## Ge1 Ir1 Pt1 Si1 (space group P2_1/m), uniaxial strain ε = -4.5% along [010]
DFT-PBE results
DOS within ~0.2 eV of E_F: 0.206 states/eV per atom

## BAl3Sb4 (space group Pmm2)
DFT-r2SCAN results
DOS within ~0.2 eV of E_F: 0.296 states/eV per atom

## Hf1 N3 Ti1 V1 (space group I4mm), under biaxial strain of -0.5% in the (001) plane
DFT-PBEsol results
DOS within ~0.2 eV of E_F: 0.497 states/eV per atom
E_strain: 1.182 meV atom⁻¹
mean in-plane normal stress in the tension-positive convention: -3.744 GPa

## Se1 Te1 Zr1, two-dimensional crystal, under an in-plane biaxial strain of -2%
DFT (LDA) results
DOS within ~0.2 eV of E_F: 0.308 states/eV per atom
E_strain: 6.364 meV atom⁻¹
mean in-plane stress (σ_xx + σ_yy)/2 (negative in compression): -1.272 N/m

## C1 Mn3 Sn1 (space group Pm-3m), +2% equibiaxial strain in (001), other strain components zero
DFT (LDA) results
DOS within ~0.2 eV of E_F: 0.922 states/eV per atom
spin polarization near the Fermi level: -29.21 %
highest spin moment of any atom: 1.093 μ_B
measured: unstrained C1 Mn3 Sn1 (cubic antiperovskite, Pm-3m): ordered moment 2.4 μB (powder, for Mn, neutron diffraction)

## As2 Fe1 K1 Ni1 (space group I-4m2)
DFT-PBEsol results
DOS within ~0.2 eV of E_F: 0.510 states/eV per atom

## NiAs-type CrTe, under biaxial strain of -3% in the (0001) plane
BLYP results
DOS within ~0.2 eV of E_F: 0.494 states/eV per atom
average Fermi velocity: 3.439 10⁵ m/s
spin polarization near the Fermi level: 69.82 %
highest spin moment of any atom: 3.796 μ_B
E_strain: 13.19 meV atom⁻¹
mean in-plane normal stress in the tension-positive convention: -2.819 GPa
measured: unstrained CrTe (NiAs type, P63/mmc): ordered moment 2.45 μB (for Cr)

## Ge3 S1 Se5 (space group P3m1), in the unit cell of Sn3SSe5
DFT-PBEsol results
DOS within ~0.2 eV of E_F: 0.429 states/eV per atom

## Cu1 Ni1 Zn4 (space group P6/mmm)
DFT-PBE results
DOS within ~0.2 eV of E_F: 0.286 states/eV per atom

## W2NiPt (space group Pmm2)
DFT-r2SCAN results
DOS within ~0.2 eV of E_F: 0.655 states/eV per atom
average Fermi velocity: 3.948 10⁵ m/s

## Au1 Ga1 O2 (space group P3m1), in the unit cell of AgGaO2
DFT (LDA) results
remark: doubtful
DOS within ~0.2 eV of E_F: 0.328 states/eV per atom

## orthorhombic OsB2 (space group Pmmn), at 12 GPa
DFT (LDA) results
DOS within ~0.2 eV of E_F: 0.204 states/eV per atom

## cubic Laves phase HfV2
DFT (LDA) results
DOS within ~0.2 eV of E_F: 1.873 states/eV per atom

## Al4 Co2 Ti1 (space group Cm), uniaxial strain ε = -1.5% along [001]
DFT-PBEsol results
DOS within ~0.2 eV of E_F: 0.683 states/eV per atom
E_strain: 1.235 meV atom⁻¹
σ (uniaxial, tension positive): -1.666 GPa

## N5 Ta2 W3 (space group Cm), under biaxial strain of +3% in the (010) plane
DFT-r2SCAN results
DOS within ~0.2 eV of E_F: 0.440 states/eV per atom
mean in-plane normal stress in the tension-positive convention: 21.66 GPa

## Fe1 Nb1 Se4, two-dimensional crystal
DFT-PBEsol results
DOS within ~0.2 eV of E_F: 0.262 states/eV per atom

## Pb5C3Ge2 (space group P3m1), at 1.5 GPa
SCAN results
DOS within ~0.2 eV of E_F: 0.202 states/eV per atom

## C2 Ta1 Ti1 (space group R-3m), in the unit cell of WTiC2
LAK results
DOS within ~0.2 eV of E_F: 0.268 states/eV per atom
average Fermi velocity: 7.558 10⁵ m/s

## Ge4 Ni3 Pt1 (space group P4/mmm), pressurized to 5 GPa
PW91 results
DOS within ~0.2 eV of E_F: 0.504 states/eV per atom

## Al1 K1 O6 Ru2 (space group Imm2), under biaxial strain of -1% in the (001) plane
DFT-r2SCAN results
remark: doubtful: the average over energy may be far from the value at the Fermi level itself, and can even change the other way
DOS within ~0.2 eV of E_F: 0.570 states/eV per atom

## Ag1 O1 (space group P4_2/mmc)
r2SCAN+rVV10 results
DOS within ~0.2 eV of E_F: 0.415 states/eV per atom
average Fermi velocity: 3.773 10⁵ m/s

## As1 Fe1 Na1 (space group P4/nmm), under biaxial strain of +1.2% in the (001) plane
DFT-PBEsol results
DOS within ~0.2 eV of E_F: 0.487 states/eV per atom
E_strain: 1.796 meV atom⁻¹
mean in-plane normal stress in the tension-positive convention: 1.526 GPa

## Ga1 N1 Zn3 (space group Pm-3m)
DFT-PBEsol results
DOS within ~0.2 eV of E_F: 0.483 states/eV per atom

## 1T-VSe2 (space group P-3m1), in the unit cell of PtSe2
DFT (LDA) results
DOS within ~0.2 eV of E_F: 1.190 states/eV per atom
average Fermi velocity: 2.033 10⁵ m/s
spin polarization near the Fermi level: 78.43 %
highest spin moment of any atom: 1.494 μ_B

## Au2 In1 (space group P6_3/mmc)
DFT-PBEsol results
DOS within ~0.2 eV of E_F: 0.244 states/eV per atom

## BiTaSe4, sheet, +1% uniaxial strain in its plane, at right angles to a shortest lattice vector, other dimensions held
DFT-PBEsol results
DOS within ~0.2 eV of E_F: 0.292 states/eV per atom
E_strain: 0.789 meV atom⁻¹
uniaxial stress (tension positive): 0.660 N/m

## Pb1 Si5 Sn2 (space group Cmm2), under biaxial strain of +2% in the (001) plane
DFT-PBE results
DOS within ~0.2 eV of E_F: 0.071 states/eV per atom

## Ni4InBi (space group P-6m2), at 8 GPa
AM05 results
DOS within ~0.2 eV of E_F: 0.647 states/eV per atom

## Ag3 Sb1 (space group Pmmn)
DFT-PBE results
DOS within ~0.2 eV of E_F: 0.226 states/eV per atom

## ordered Fe3Ge0.5Si0.5 (space group P4/mmm)
DFT-PBE results
DOS within ~0.2 eV of E_F: 0.726 states/eV per atom
spin polarization near the Fermi level: -61.17 %
highest spin moment of any atom: 2.156 μ_B

## CdNiGe2O4 (space group Cm)
rev-vdW-DF2 results
DOS within ~0.2 eV of E_F: 0.287 states/eV per atom
spin polarization near the Fermi level: -14.63 %
highest spin moment of any atom: 1.187 μ_B

## C1 In2 O1 Ti4 (space group P-3m1), under biaxial strain of -1.5% in the (0001) plane
PBEsol+U results
DOS within ~0.2 eV of E_F: 0.488 states/eV per atom